Computed values

calcium zirconium trioxide (CaZrO3) in Pm-3m, cubic, at the lattice parameters of CaGeO3 by HISS (remark: without LO-TO splitting) -> highest optical phonon frequency at Γ 1091 cm-1
Ga2Pt3Sr in P6/mmm, hexagonal by PET-OMAD-S (machine-learned potential) -> bulk modulus 134 GPa
GeIn5 in P2/m, monoclinic by HSE06 -> mean atomic volume 25.5 Å^3/atom
Al4As4CdS in R3m, rhombohedral, (10-10)-plane biaxial strain: +1% by r2SCAN -> lowest zone-center optical phonon frequency (negative if imaginary) 42.37 cm-1
Ba2YPdO6 in Fm-3m by MACE-MPA-0 (machine-learned potential) -> lowest zone-center optical phonon frequency (negative if imaginary) 30.96 cm-1
CuAu-ordered AlAs2Ga in P-4m2, tetragonal, 2 GPa by r2SCAN -> volume change -2.502 %
GeTiW in P-62m, hexagonal by revTPSS -> electronic DOS in a window of about ±0.2 eV centered on the Fermi energy 0.832 states/eV per atom
Sc2CdO4 in R3m by PBEsol -> low-frequency dielectric constant 20.5
As2BaCu4 in Cmmm, orthorhombic, (100)-plane biaxial strain: +2.4% by PBEsol -> mean atomic volume 18.3 Å^3/atom; vs measured: unstrained As2BaCu4 (R-3m): volume 18.09 Å³/atom (diffraction)
AuNb7 in P4/mmm, tetragonal by GFN1-xTB (tight binding) -> VRH shear modulus G 39.01 GPa, VRH-averaged elastic modulus E 105.2 GPa, second-order elastic constant C11 136.6 GPa, second-order elastic constant C12 94.26 GPa, second-order elastic constant C13 107.9 GPa, second-order elastic constant C33 150.3 GPa
Ag2I4S in I4/m, tetragonal by r2SCAN -> calculated minimum vertical band gap 1.639 eV
W5GeSi4 in P4/mmm by r2SCAN+rVV10+SOC (remark: doubtful: it includes the strain energy of another functional's geometry) -> ΔH_f 0.26 eV atom⁻¹